crystal & space group & system & method & conduction band minimum below the vacuum level [eV] & expt. \\
\hline
C5H6O6U & P21/c & (010) surface, ending in H over H, H, HC (out of H3C), O, O (out of CO), half a plane of C, half a plane of C, half a plane of C, C (out of CO), 2 H (out of H3C), 2 O and O, from the bulk band edges & r2SCAN+rVV10 & 4.3 & - \\
CuSb2F12 & P-1 & (001) surface, ending in F over F and SbF, from the bulk band edges & r2SCAN+rVV10 & 8.1 & - \\
SrGeO3 (012) surface & P21/c & top layer O, then 3 O, from the bulk band edges & r2SCAN meta-GGA & 2.7 & - \\
Mg2PdO4 (201) surface & Cmmm & top layer O, then Mg2PdO2, from the bulk band edges & HSE06 hybrid DFT & 3.7 & - \\
AgSiF5 & C2/c & (110) surface, ending in F over Ag, from the bulk band edges & HSE06 hybrid DFT & 3.3 & - \\
alpha-SnS & Pnma & (100) surface, ending in Sn over S, from the bulk band edges & r2SCAN+rVV10 & 3.6 & electron affinity 3.78 eV (orthorhombic (GeS-type, Pnma), (100) face, photoemission plus optical absorption) \\
Cs3AlTe3 (100) surface & P21/c & top layer Cs, then CsTe, from the bulk band edges & HSE06 hybrid DFT & 1.0 & - \\
hexagonal delafossite AgFeO2 (11-20) surface & - & top layer a half-occupied layer of AgFeO2, then AgFeO2, from the bulk band edges & r2SCAN+U & 3.7 & - \\
Ca3La2Si4 (11-1) surface & P21/c & top layer a half-occupied layer of Ca, then La, from the bulk band edges & r2SCAN meta-GGA & 2.0 & - \\
InAlP2 & I-42d & (101) surface, ending in half a plane of P over In, from the bulk band edges & r2SCAN meta-GGA & 3.4 & - \\
SrCuPS4 & I-4 & (112) surface, ending in S over 2 S, from the bulk band edges & HSE06 hybrid DFT & 2.7 & - \\
C6H8CdN10O4 (11-1) surface & C2/c & top layer H (out of NH), then H (out of CH), N (out of ON), Cd, O (out of ON), C (out of CH), CO, N (out of NH) and NH2, from the bulk band edges & r2SCAN+rVV10 & 2.0 & - \\